Computed values

At the DFT (LDA) level, the (100) surface of orthorhombic zinc germanium nitride (#33) (thickness t = 13.5 Å) shows an ionization energy of 5.71 eV. According to PBEsol+D3(BJ), the (11-20) surface of CdZnSSe (P3m1) (8.2 Å film) has an ionization energy of 6.03 eV. At the r2SCAN+D4 level, the (110) surface of BaThTe4 (C2/m) (5.7 Å film) shows an ionization energy of 5.36 eV. At the HSE06@PBE level, the (11-20) surface of CdZnO2 (P3m1) (3.4 Å film) shows an ionization energy of 7.19 eV. According to HSE06@PBE, the (100) surface of tetragonal ordered Ge0.5Si0.5O2 (#113) (thickness t = 4.4 Å) has an ionization energy of 9.25 eV. According to HSE06@PBE, a sheet of Bi2Sb2SeTe5 (Cm) (1 layer) has an ionization energy of 5.29 eV. According to DFT (LDA), a sheet of WMoTe4 (Cm) (1 layer) has an ionization energy of 5.10 eV. At the DFT-PBEsol level, the (100) surface of tetragonal NaAlSi (#129) (thickness t = 8.2 Å) shows an ionization energy of 3.32 eV. According to HSE06+D3(BJ)-ATM, the (001) surface of baddeleyite-type TiO2 (P21/c) (5.0 Å film) has an ionization energy of 8.50 eV. As measured, TiO2 (P42/mnm) has an ionisation energy of 7.57 eV (single crystal, (001) face, UPS work function plus XPS valence-band edge). According to HSE06@PBE, the (10-10) surface of wurtzite cadmium selenide (#186) (thickness t = 11.2 Å) has an ionization energy of 6.21 eV. Measurements on CdSe (P63mc) find an ionisation energy of 6.65 eV. According to DFT-PBEsol, the (110) surface of tetragonal ordered InP0.5As0.5 (#122) (thickness t = 4.3 Å) has an ionization energy of 5.25 eV. According to HSE06@PBE, the (001) surface of rock-salt NaF (Fm-3m) (4.7 Å film) has an ionization energy of 8.60 eV. At the BLYP level, the (110) surface of zinc-blende GaN (F-43m) (11.2 Å film) shows an ionization energy of 5.46 eV. Experimentally, GaN (P63mc) has an ionisation energy of 7.5 eV (p-type; sum of electron affinity and band gap). According to HSE06@PBE, the (110) surface of anatase-type ZrO2 (I41/amd) (4.2 Å film) has an ionization energy of 6.52 eV. According to DFT (LDA), a sheet of orthorhombic GeS (Pnma) (3 layers) has an ionization energy of 5.11 eV. In experiments on GeS (orthorhombic layered, Pnma), the ionisation energy is 5.74 eV (XPS). At the DFT-PBE level, the (010) surface of SnGeSi4 (Imm2) (6.1 Å film, hydrogen-capped) shows an ionization energy of 4.61 eV. According to DFT-PBE, an ultrathin sheet of Ga4Te2SeS (remark: doubtful) has an ionization energy of 5.54 eV. According to DFT (LDA), an ultrathin sheet of rhombohedral FeGaCl6 (#146) (1 layer thick) (remark: doubtful: the cells may be in different spin or electronic states, so their differences needn't come from the stated change) has an ionization energy of 7.08 eV. At the DFT (LDA) level, the (100) surface of orthorhombic MgZn2Te3 (#44) (thickness t = 4.4 Å) shows an ionization energy of 5.76 eV. According to DFT-PBEsol, the (010) surface of HfTiO4 (Pc) (4.9 Å film) has an ionization energy of 7.76 eV. At the DFT-PBE level, the (11-20) surface of trigonal B2NP (#156) (thickness t = 8.6 Å) shows an ionization energy of 4.70 eV. According to PBE0@PBE, an ultrathin sheet of monoclinic ordered MoS0.5Se1.5 (#12) (1 layer thick) (remark: doubtful) has an ionization energy of 6.12 eV. According to PBE0@PBE, a film with its surfaces parallel to the (0001) planes of aluminum oxide (with a thickness of about 9 Å) has an ionization energy of 8.40 eV. At the RPBE+D3(BJ) level, a film with its surfaces parallel to the (110) planes of indium arsenide (≈9 Å thick, As → Sb substitution at the outermost As sites) shows an ionization energy of 4.39 eV. At the DFT-PBE level, the (11-20) surface of LiCuS (P63/mmc) (7.8 Å film) shows an ionization energy of 5.42 eV. At the DFT-PBEsol level, the (10-10) surface of wurtzite InSb (P63mc) (4.0 Å film) shows an ionization energy of 4.85 eV. Measurements on InSb (F-43m) find an ionisation energy of 4.77 eV. At the MS2 level, an ultrathin sheet of thallium(I) fluoride shows an ionization energy of 5.85 eV. At the PW91 level, the (001) surface of rock-salt PbSe (Fm-3m) (12.2 Å film) shows an ionization energy of 4.41 eV. According to AM05, the (110) surface of orthorhombic Ba2PtH6 (#64) (thickness t = 5.4 Å) has an ionization energy of 3.49 eV. According to DFT (LDA), the (0001) surface of In2S3 (R-3c) (11.7 Å film) has an ionization energy of 6.88 eV. According to DFT-r2SCAN, an ultrathin sheet of SnGeBi3SbSe8 (remark: doubtful) has an ionization energy of 5.73 eV. According to DFT-PBEsol, the (110) surface of thortveitite-type magnesium pyroarsenate (#12) (thickness t = 5.1 Å) has an ionization energy of 7.67 eV.